Task: estimate the PBE result for W4N3 in I4/mmm.
Answer: density of states within about 0.2 eV of the Fermi level 0.670 states/eV per atom

Task: estimate the PBE result for C3 Hf1 Ta2 in #12 (ε_[010] = -1.5%, uniaxial).
Answer: density of states within about 0.4 eV of the Fermi level 0.276 states/eV per atom, energy relative to the unstrained cell 4.057 meV/atom and uniaxial stress, positive in tension -7.570 GPa

Task: estimate the PBE result for zincblende AlP (at the lattice parameters of GaP).
Answer: mean electron effective mass 0.33 electron masses

Task: estimate the PBE result for Sm2Co7AsP3 in Pmn21 (remark: 4f levels left out).
Answer: calculated gap between filled and empty bands at the mesh's k-points, which can be wider than the band gap (0 if under 0.1 eV) 0.00 eV

Q: What does LDA give for LuTaO4 in Pc?
A: The mean electron effective mass is 1.61 electron masses.

Task: estimate the HSE06@PBE result for zinc-blende CdS in F-43m.
Answer: calculated band gap 1.91 eV
Experimentally, it has a band gap of 2.42 eV (sphalerite, 298 K).

Q: What does PBE give for R-phase BiFeO$_3$?
A: The lattice constant a is 5.629 Å, the lattice constant c is 14.03 Å, the density is 8.096 g/cm³, the mean distance to the nearest neighbour is 2.033 Å, the shortest distance from O to its first shell of neighbours is 1.967 Å and the longest distance from O to its first shell of neighbours is 2.496 Å.
Experimentally, BiFeO3 (R3c) has a = 5.571, c = 13.868 Å (rhombohedrally distorted perovskite, single crystal, 300 K, hexagonal setting, single-crystal X-ray diffraction) and a density of 8.38 g/cm³ (bulk).

Task: estimate the PBE result for Ca1 Li2 Mn3 O8 in #166.
Answer: net magnetic moment 0.64 μB per atom

Task: estimate the PBEsol result for Zr5HfCN5 in P3m1.
Answer: density of states within about 0.4 eV of the Fermi level 0.293 states/eV per atom

Task: estimate the r2SCAN result for tetragonal ZrO$_2$.
Answer: shear modulus (Hill average) 71.01 GPa, Young's modulus (Hill average) 189.4 GPa, elastic constant C11 375.8 GPa, elastic constant C12 228.5 GPa and elastic constant C13 64.44 GPa
As measured, it has a Young's modulus of 200 GPa (TZP ceramic). As measured, ZrO2 (monoclinic, P21/c) has a shear modulus of 97 GPa (polycrystal, extrapolated to zero porosity).

Task: estimate the PBE result for Mo1 N2 Zr1 in #164 (+2% [1-100] uniaxial strain, lateral dimensions fixed).
Answer: mean distance to the nearest neighbour 2.242 Å, shortest distance from Zr to its first shell of neighbours 2.315 Å and longest distance from Zr to its first shell of neighbours 2.319 Å

Task: estimate the r2SCAN result for Ge1 Mo1 Si5 W2 in #8 (under biaxial strain of +2% in the (001) plane).
Answer: volume 14.1 Å³ per atom

Q: What does GW (G₀W₀@PBE) give for SnSi3 in P-4m2?
A: The calculated band gap is 0.60 eV.

Q: What does Stillinger-Weber (force field) give for Cd1 Hg1 Se2 in #156 (ε_[1-100] = -1.5%, uniaxial) (remark: without LO-TO splitting)?
A: The highest zone-center phonon frequency is 251 cm⁻¹.

Task: estimate the MACE-MPA-0 (machine-learned potential) result for Zr3TiO8 in I-42m.
Answer: volume 11.5 Å³ per atom

Task: estimate the PBEsol result for Pb3S2Se in I4/mmm (+0.5% biaxial strain in the (001) plane) (remark: without LO-TO splitting).
Answer: highest zone-center phonon frequency 188 cm⁻¹

Q: What does HSE06@PBE give for Ba3CdF8 in Pm (+2.4% uniaxial strain along [100], other dimensions held)?
A: The calculated smallest direct gap is 6.938 eV.

Task: estimate the PBEsol result for Mg1 O4 Zn3 in #8 (under +5.4% shear between [010] and [100]).
Answer: energy relative to the unstrained cell 4.269 meV/atom and shear stress 2.145 GPa

Q: What does PW91 give for As1 Mo1 in #109 (remark: doubtful: it includes the strain energy of another functional's geometry)?
A: The formation energy is -0.20 eV per atom.

Task: estimate the PBEsol result for Ti4AgCu3 in Amm2.
Answer: longest distance from Ag to its first shell of neighbours 2.738 Å

Q: What does PBE+D3(BJ) give for As2 Pt1 in #164 (remark: without LO-TO splitting)?
A: The highest zone-center phonon frequency is 182 cm⁻¹.

Task: estimate the PBEsol result for TaNbCN in P3m1 (+2.4% uniaxial strain along [0001]).
Answer: volume 11.1 Å³ per atom

Task: estimate the PBEsol result for Sc1 Se2 Tl1 in #166 (-3.6% [0001] uniaxial strain, lateral dimensions fixed).
Answer: energy relative to the unstrained cell 10.14 meV/atom and uniaxial stress, positive in tension -3.637 GPa

Task: estimate the PET-OMat-S (machine-learned potential) result for Al1 Co3 S2 Sn1 in #166.
Answer: volume 14.7 Å³ per atom

Task: estimate the PBE result for CsAsF6 in R-3 (remark: doubtful).
Answer: calculated band gap 4.86 eV

Task: estimate the PBE result for K1 P1 Zn1 in #194 (under biaxial strain of +1% in the (0001) plane).
Answer: lattice constant a 4.135 Å, density 2.990 g/cm³, mean distance to the nearest neighbour 2.754 Å, shortest distance from K to its first shell of neighbours 3.486 Å and longest distance from K to its first shell of neighbours 3.486 Å
Experimentally, unstrained K1 P1 Zn1 (P63/mmc) has a = 4.09, c = 10.14 Å (diffraction).

Task: estimate the PBEsol result for Ge1 O8 Si3 in #71 (ε_[010] = -3%, uniaxial).
Answer: uniaxial stress, positive in tension -17.90 GPa

Q: What does PBE give for a sheet of LaOBiS2 (-0.8% biaxial strain in its plane)?
A: The mean distance to the nearest neighbour is 2.526 Å, the height between the outermost atoms is 11.38 Å, the shortest distance from S to its first shell of neighbours is 2.508 Å and the longest distance from S to its first shell of neighbours is 2.864 Å.

Q: What does PBE give for ZnAl2O4 spinel in Fd-3m (+3% biaxial strain in the (001) plane)?
A: The static dielectric constant is 10.2.
In experiments on unstrained ZnAl2O4 (spinel, Fd-3m), the static permittivity is 8.5 (ceramic, microwave frequency).

Q: What does BLYP give for CdZnTe2 in P3m1 (+1% biaxial strain in the (0001) plane) (remark: without LO-TO splitting)?
A: The highest zone-center phonon frequency is 149 cm⁻¹.

Task: estimate the revPBE result for Al2 Cr1 N3 in #59 (remark: not the ground state; doubtful).
Answer: density of states within about 0.4 eV of the Fermi level 0.270 states/eV per atom and spin polarisation near the Fermi level 49.52 %

Task: estimate the r2SCAN result for ZrWTi2C4 in R-3m (-3% biaxial strain in the (0001) plane).
Answer: density of states within about 0.2 eV of the Fermi level 0.221 states/eV per atom, energy relative to the unstrained cell 37.78 meV/atom and mean in-plane stress, positive in tension -19.02 GPa